When YBaCuFeO5 (space group P4mm) (under biaxial strain of -1.5% in the (001) plane) is calculated with GGA-PBE, the a is 3.836 Å, the lattice parameter c is 7.974 Å, the ρ_calc is 6.023 g/cc, the mean NN distance is 2.064 Å, the min. Ba–1NN distance is 2.765 Å and the longest center-to-vertex distance in the Ba coordination polyhedron is 2.940 Å. When unstrained YBaCuFeO5 (P4mm) is measured, a = 3.871, c = 7.663 Å (powder XRD).
When a 2D slab of HfSn2S6 is calculated with LAK, the electron affinity χ is 5.5 eV.